| Formula | Space group | System | Theory | Remark | Result | observed |
|---|---|---|---|---|---|---|
| beta-Sn3N4 | P63/m | (0001) surface, 3.4 Å film | RPBE | doubtful: it includes the strain energy of another functional's geometry | E_surf 0.75 J m-2 | - |
| Ag3Au | #166 | (11-20) facet, 5.7 Å thick film | BLYP | - | workfunction 3.87 eV | - |
| tetragonal TiSrO3 | - | - | r²SCAN | - | average electron effective mass 0.63 mₑ | electron mass 1.5 m_e (single crystal, quantum oscillations) |
| Pb2SeSO6 | - | nanosheet | HSEsol | doubtful | electron affinity χ 1.88 eV | - |
| TiHfO4 | #7 | (010) facet, 9.4 Å thick film | GGA-PBE | - | electron affinity χ 4.66 eV | - |
| Al | - | (110) surface slab, approximately 10 Å thick, with Co on the outermost Al sites | DFT-LDA | - | workfunction 4.65 eV | - |
| Mg6HgSn | P4/mmm | - | BLYP | - | electronic DOS in a window of about ±0.4 eV centered on the Fermi energy 0.380 states/eV per atom | - |
| Zn2SSe | #156 | (11-20) facet, 3.9 Å thick film | HSE06@PBE | - | theoretical minimum direct energy gap 4.024 eV | - |
| MgGeO3 | #12 | - | GGA-PBEsol | - | crystal density 4.425 g/cm3; average nearest-neighbor distance 1.805 Å; a 12.63 Å; b 3.037 Å; c-axis lattice parameter 5.795 Å; β (conventional cell) 101.9 ° | MgGeO3 (ilmenite, R-3): density 4.97 g/cm³ |
| Al3In2As5 | #44 | - | PBE+D3 | doubtful: it includes the strain energy of another functional's geometry | E_form -0.40 eV per atom | - |
| Pd6SiGe2 | #174 | - | GGA-PBEsol | - | E_form -0.64 eV per atom | - |
| WNbS4 | - | nanosheet | WC | - | electronic DOS in a window of about ±0.4 eV centered on the Fermi energy 0.433 states/eV per atom | - |
| HfWN2 | P-6m2 | - | DFT-LDA | - | electronic DOS in a window of about ±0.2 eV centered on the Fermi energy 0.190 states/eV per atom; mean Fermi speed 2.772 10⁵ m/s | - |
| MgZnSe2 | P63mc | - | CHGNet 0.3.0 (machine-learned potential) | - | atomic volume 25.5 Å^3/atom | - |
| antifluorite Na2Se | - | - | PET-OMAD-S (machine-learned potential) | - | atomic volume 26.0 Å^3/atom | volume 26.31 Å³/atom (diffraction) |
| hexagonal CdSe | - | (10-10) facet, 7.6 Å thick film | r²SCAN | - | theoretical band-gap energy 1.70 eV | bulk CdSe (P63mc): band gap 1.74 eV (300 K) |